First-principles data

Formula & Space group & Functional & Remark & Result & experiment \\
\hline
barium strontium vanadium oxide (BaSrVO$_{4}$) & P4/nmm & r2SCAN+U & - & largest atom-resolved magnetic moment 0.77 μB; J$_{s}$ 0.00 T; ferromagnetic stabilization energy relative to the lowest competing magnetic order -57 meV per magnetic atom & - \\
Li2Ni3RuO8 & C2/m & r2SCAN+U & - & largest atom-resolved magnetic moment 1.51 μB; J$_{s}$ 0.34 T & - \\
ZnMnTc2O6 & R3 & DFT (r2SCAN) & - & largest atom-resolved magnetic moment 3.99 μB; J$_{s}$ 0.54 T & - \\
Br1 Cl5 Cr1 Mn2 & Pmn2$_{1}$ & r2SCAN+U+rVV10 & - & largest atom-resolved magnetic moment 4.44 μB; J$_{s}$ 0.00 T; ferromagnetic stabilization energy relative to the lowest competing magnetic order -26 meV per magnetic atom & - \\
EuSO4 & Cmcm & r2SCAN+rVV10 & the magnetic order is undecided & largest atom-resolved magnetic moment 6.77 μB; J$_{s}$ 0.96 T; ferromagnetic stabilization energy relative to the lowest competing magnetic order 0.0 meV per magnetic atom & - \\
intermetallic NiOs$_{2}$Ir$_{2}$ & I4/mmm & DFT (r2SCAN) & the magnetic order is undecided & largest atom-resolved magnetic moment 0.57 μB; J$_{s}$ 0.00 T; spin polarization ratio at the Fermi energy (absolute value) 0.0 %; ferromagnetic stabilization energy relative to the lowest competing magnetic order -2 meV per magnetic atom & - \\
uranium mononitride & R$\bar{3}$m & DFT (r2SCAN) & - & largest atom-resolved magnetic moment 1.55 μB; J$_{s}$ 0.00 T; spin polarization ratio at the Fermi energy (absolute value) 0.0 %; ferromagnetic stabilization energy relative to the lowest competing magnetic order -16 meV per magnetic atom & UN (NaCl type, Fm-3m): ordered moment 0.75 μB (for U, extrapolated to 0 K, neutron diffraction) \\
CsCr2F6 & Imma & r2SCAN+rVV10 & the magnetic order is undecided & largest atom-resolved magnetic moment 2.88 μB; J$_{s}$ 0.58 T; spin polarization ratio at the Fermi energy (absolute value) 100 %; ferromagnetic stabilization energy relative to the lowest competing magnetic order 3 meV per magnetic atom & - \\
FeSnSe2 & P21/c & DFT (PBE) & - & largest atom-resolved magnetic moment 1.73 μB; J$_{s}$ 0.00 T; spin polarization ratio at the Fermi energy (absolute value) 0.0 %; ferromagnetic stabilization energy relative to the lowest competing magnetic order -54 meV per magnetic atom & - \\
Cr5V3O16 & P1 & r2SCAN+U & - & largest atom-resolved magnetic moment 2.30 μB; J$_{s}$ 0.65 T; spin polarization ratio at the Fermi energy (absolute value) 100 %; ferromagnetic stabilization energy relative to the lowest competing magnetic order 8 meV per magnetic atom & - \\
strontium copper fluoride (Sr$_{2}$CuF$_{6}$) & Cmce & DFT (PBE) & - & largest atom-resolved magnetic moment 0.70 μB; J$_{s}$ 0.08 T; ferromagnetic stabilization energy relative to the lowest competing magnetic order 0.0 meV per magnetic atom & - \\
K4Cu4AlF15 & Pm & DFT (r2SCAN) & - & largest atom-resolved magnetic moment 0.74 μB; J$_{s}$ 0.00 T; ferromagnetic stabilization energy relative to the lowest competing magnetic order -68 meV per magnetic atom & - \\
lead chromium oxide (PbCrO$_{3}$) & Pnma & r2SCAN+U & - & largest atom-resolved magnetic moment 2.24 μB; J$_{s}$ 0.44 T; spin polarization ratio at the Fermi energy (absolute value) 21 %; ferromagnetic stabilization energy relative to the lowest competing magnetic order 64 meV per magnetic atom & PbCrO3 (Pm-3m): ordered moment 1.9 μB (for Cr, 4.2 K) \\
GdPdSb & P63mc & DFT (r2SCAN) & - & largest atom-resolved magnetic moment 7.07 μB; J$_{s}$ 0.00 T; spin polarization ratio at the Fermi energy (absolute value) 0.0 %; ferromagnetic stabilization energy relative to the lowest competing magnetic order -3 meV per magnetic atom & - \\
Cs4 F3 Mn1 P1 & P4/nmm & DFT (r2SCAN) & - & largest atom-resolved magnetic moment 3.90 μB; J$_{s}$ 0.00 T; ferromagnetic stabilization energy relative to the lowest competing magnetic order -440 meV per magnetic atom & - \\
Ni3TeO6-type Mn$_{2}$ScSbO$_{6}$ & - & r2SCAN+U & - & largest atom-resolved magnetic moment 4.18 μB; J$_{s}$ 0.00 T; ferromagnetic stabilization energy relative to the lowest competing magnetic order -17 meV per magnetic atom & ordered moment 4.62 μB (for Mn, 4 K, neutron powder diffraction) \\
manganese iron tungsten oxide (Mn$_{2}$FeWO$_{6}$) & P1 & r2SCAN+U & - & largest atom-resolved magnetic moment 4.17 μB; J$_{s}$ 0.00 T; ferromagnetic stabilization energy relative to the lowest competing magnetic order -27 meV per magnetic atom & - \\
FeSeBr7 & Pc & r2SCAN+rVV10 & - & largest atom-resolved magnetic moment 3.75 μB; J$_{s}$ 0.00 T; ferromagnetic stabilization energy relative to the lowest competing magnetic order -3 meV per magnetic atom & - \\
ruthenium oxide (Ru$_{2}$O$_{5}$) & C2/c & PBE0 & - & largest atom-resolved magnetic moment 1.26 μB; J$_{s}$ 0.00 T & - \\
barium yttrium molybdenum oxide (Ba$_{2}$YMoO$_{6}$) & Immm & r2SCAN+U & - & largest atom-resolved magnetic moment 0.53 μB; J$_{s}$ 0.00 T & - \\
skutterudite EuRu$_{4}$Sb$_{12}$ & - & DFT (r2SCAN) & the magnetic order is undecided & largest atom-resolved magnetic moment 6.87 μB; J$_{s}$ 0.18 T; spin polarization ratio at the Fermi energy (absolute value) 28 %; ferromagnetic stabilization energy relative to the lowest competing magnetic order 4 meV per magnetic atom & saturation moment per atom 0.429 μB (filled skutterudite, single crystal, printed per Eu) \\
Na2FeO3 & C2/m & r2SCAN+U & - & largest atom-resolved magnetic moment 3.28 μB; J$_{s}$ 0.00 T; ferromagnetic stabilization energy relative to the lowest competing magnetic order -64.3 meV per magnetic atom & - \\
potassium lanthanum osmium oxide (KLa$_{2}$OsO$_{6}$) & P2$_{1}$/c & DFT (r2SCAN) & - & largest atom-resolved magnetic moment 1.38 μB; J$_{s}$ 0.00 T; ferromagnetic stabilization energy relative to the lowest competing magnetic order -7 meV per magnetic atom & - \\
potassium palladium bromide (K$_{2}$PdBr$_{5}$) & P4/mmm & HSEsol & - & largest atom-resolved magnetic moment 0.35 μB; J$_{s}$ 0.00 T & - \\
iron zinc indium nitride (Fe$_{6}$ZnInN$_{2}$) & R$\bar{3}$m & DFT (r2SCAN) & - & largest atom-resolved magnetic moment 2.38 μB; J$_{s}$ 0.03 T; spin polarization ratio at the Fermi energy (absolute value) 19 %; ferromagnetic stabilization energy relative to the lowest competing magnetic order -5 meV per magnetic atom & - \\
manganese titanium vanadium oxide (MnTi$_{2}$VO$_{8}$) & Cm & DFT (PBE) & - & largest atom-resolved magnetic moment 2.96 μB; J$_{s}$ 0.00 T; ferromagnetic stabilization energy relative to the lowest competing magnetic order -26 meV per magnetic atom & - \\
TiCoH4 & P4/mmm & DFT (r2SCAN) & - & largest atom-resolved magnetic moment 0.19 μB; J$_{s}$ 0.15 T; spin polarization ratio at the Fermi energy (absolute value) 4 %; ferromagnetic stabilization energy relative to the lowest competing magnetic order 9 meV per magnetic atom & - \\
Mn7InO12 & Im-3 & DFT (r2SCAN) & - & largest atom-resolved magnetic moment 3.34 μB; J$_{s}$ 1.57 T; spin polarization ratio at the Fermi energy (absolute value) 31 %; ferromagnetic stabilization energy relative to the lowest competing magnetic order 53 meV per magnetic atom & - \\
potassium iridium boride (KIr$_{2}$B) & P4/mmm & DFT (r2SCAN) & - & largest atom-resolved magnetic moment 0.41 μB; J$_{s}$ 0.00 T; spin polarization ratio at the Fermi energy (absolute value) 0.0 %; ferromagnetic stabilization energy relative to the lowest competing magnetic order -0.5 meV per magnetic atom & - \\
CrSiS3 & R-3 & DFT (PBE) & - & largest atom-resolved magnetic moment 2.64 μB; J$_{s}$ 0.00 T; ferromagnetic stabilization energy relative to the lowest competing magnetic order -68 meV per magnetic atom & - \\
molybdenum pentachloride & P$\bar{1}$ & r2SCAN+U+rVV10 & the magnetic order is undecided & largest atom-resolved magnetic moment 0.77 μB; J$_{s}$ 0.08 T; ferromagnetic stabilization energy relative to the lowest competing magnetic order 0.0 meV per magnetic atom & - \\
corundum-type V2O3 & R-3c & DFT (PBE) & - & largest atom-resolved magnetic moment 1.21 μB; J$_{s}$ 0.00 T; spin polarization ratio at the Fermi energy (absolute value) 0.0 %; ferromagnetic stabilization energy relative to the lowest competing magnetic order -23 meV per magnetic atom & ordered moment 1.2 μB (for V) \\